At the r2SCAN meta-GGA level, CuBa2LiAs2 in P-6m2 shows a volume of 26.3 Å³ per atom.
According to r2SCAN meta-GGA, Hg3ZnTe4 in Amm2 has a volume of 33.6 Å³ per atom.
At the DFT (PBEsol) level, In2Al5As6Bi in R3m shows a volume of 25.4 Å³ per atom.
At the PET-OMAD-S (machine-learned potential) level, Bi4CsTe6 in C2/m shows a volume of 36.1 Å³ per atom. Experimentally, it has a volume of 36.49 Å³/atom (293 K, diffraction).